PBEsol run on palladium gallium arsenide Pd5GaAs (space group No. 123), +1% [110] uniaxial strain, lateral dimensions fixed finished: density of states within about 0.2 eV of the Fermi level = 0.129 states/eV per atom, energy relative to the unstrained cell = 1.293 meV/atom, uniaxial stress, positive in tension = 2.763 GPa
HSE06@PBE run on wurtzite BeTe, -1.5% biaxial strain parallel to (0001) (remark: doubtful: the step to a band edge, which was taken from another method's bands, may not hold here) finished: calculated band gap = 2.6 eV; vs measured: unstrained BeTe (zincblende, F-43m): band gap 2.7 eV